First-principles data

Crystal, Symmetry, System, Theory, Remark, Result, observed
Ba5Mg4In4(101) surface, "C2/m, monoclinic", 4.7 Å thick film, DFT-HSE06, -, density of states within about 0.2 eV of the Fermi level 0.733 states/eV per atom, -
Ti6PtGe2, P-62m, "(10-10) surface, 12.4 Å film", DFT-r2SCAN, -, density of states within about 0.2 eV of the Fermi level 1.197 states/eV per atom, -
CoPt3, "Pmmm, orthorhombic", -, DFT (LDA), -, density of states within about 0.2 eV of the Fermi level 1.334 states/eV per atom; mean Fermi velocity 3.083 10⁵ m/s; spin polarisation near the Fermi level -18.81 %; largest spin moment on one atom 1.882 μB, "CoPt3 (Pm-3m): ordered moment = 1.64 μB (for Co, polarized neutron diffraction)"
AuCu2In4(100) surface, "C2/m, monoclinic", 10.7 Å thick film, DFT-PBEsol, doubtful, density of states within about 0.2 eV of the Fermi level 0.434 states/eV per atom, -
ZrAl2Si(100) surface, "I4/mmm, tetragonal", 5.7 Å thick film, MS-PBEl, doubtful, density of states within about 0.2 eV of the Fermi level 0.509 states/eV per atom, -
Pt3In8Ga(111) surface, "Pm-3m, cubic", 11.1 Å thick film, DFT-r2SCAN, doubtful, density of states within about 0.2 eV of the Fermi level 0.402 states/eV per atom, -
linzhiite (iron disilicide), -, "(101) surface plane, 7.1 Å thick film", SG4, -, density of states within about 0.2 eV of the Fermi level 0.497 states/eV per atom, -
Hf4MoPd, "P4/mmm, tetragonal", -, DFT-r2SCAN, -, density of states within about 0.2 eV of the Fermi level 1.221 states/eV per atom, -
Fe7Si(100) surface, "I4/mmm, tetragonal", 7.9 Å thick film, DFT-PBEsol, -, density of states within about 0.2 eV of the Fermi level 1.007 states/eV per atom; spin polarisation near the Fermi level -6.84 %; largest spin moment on one atom 2.527 μB, -
CoTeI, "Pmmn, orthorhombic", "two-dimensional structure, 2 monolayers", GAM, -, density of states within about 0.2 eV of the Fermi level 0.535 states/eV per atom, -
Y3Sc2, R-3m, "(11-20) surface, 6.8 Å film", HSEsol, -, density of states within about 0.2 eV of the Fermi level 1.492 states/eV per atom, -
YPt2GaGe, "P4/nmm, tetragonal", -, DFT-PBEsol, -, density of states within about 0.2 eV of the Fermi level 0.578 states/eV per atom; elastic constant C11 180.1 GPa; elastic constant C12 103.3 GPa; elastic constant C13 140.3 GPa; elastic constant C33 208.6 GPa; elastic constant C44 45.42 GPa, -
Y2ZrZn3(10-10) surface, "P-3m1, trigonal", 12.6 Å thick film, r2SCAN+SOC, -, density of states within about 0.2 eV of the Fermi level 0.938 states/eV per atom, -
LaZnSi(11-20) surface, "P63/mmc, hexagonal", 8.3 Å thick film, DFT (LDA), -, density of states within about 0.2 eV of the Fermi level 0.743 states/eV per atom, -
Fe8Si, "I4/mmm, tetragonal", -, DFT-HSE06, -, density of states within about 0.2 eV of the Fermi level 0.408 states/eV per atom; spin polarisation near the Fermi level -55.46 %; largest spin moment on one atom 2.885 μB, -
FePt4Pd4, "I4/mmm, tetragonal", -, vdW-DF-cx, -, density of states within about 0.2 eV of the Fermi level 1.083 states/eV per atom; spin polarisation near the Fermi level -9.26 %; largest spin moment on one atom 3.239 μB, -